Calculated properties

HfZrS3Te in Cm, sheet, 2 layers by rVV10 => DOS within ~0.2 eV of E<sub>F</sub> 0.122 states/eV per atom
CuAl (110) surface in P4/mmm, #123, 7.9 Å thin film by DFT-LDA => DOS within ~0.2 eV of E<sub>F</sub> 0.469 states/eV per atom
OsRb<sub>2</sub>Br<sub>6</sub> (111) surface in Fm-3m, #225, 17.9 Å thin film by WC => DOS within ~0.2 eV of E<sub>F</sub> 0.574 states/eV per atom, spin polarization near the Fermi level -98.33 %, maximum local spin moment 1.303 μ_B
SnPdAuAg in Pmn2<sub>1</sub>, #31 by AM05 => DOS within ~0.2 eV of E<sub>F</sub> 0.397 states/eV per atom
TaW in Cmmm, (100) surface, 6.5 Å film by GGA-PBEsol => DOS within ~0.2 eV of E<sub>F</sub> 1.573 states/eV per atom
copper (001) surface, 7.3 Å thin film by PBEsol+D3(BJ) => DOS within ~0.2 eV of E<sub>F</sub> 0.273 states/eV per atom
L10 PtCo by GGA-PBE => DOS within ~0.2 eV of E<sub>F</sub> 1.094 states/eV per atom, mean carrier speed at the Fermi energy 3.856 10⁵ m/s, spin polarization near the Fermi level -64.28 %, maximum local spin moment 1.861 μ_B; vs measured: ordered moment = 1.7 μB (for Co, on a powder)
NbV in Cmmm, (100) surface, 9.6 Å film by rVV10 => DOS within ~0.2 eV of E<sub>F</sub> 1.137 states/eV per atom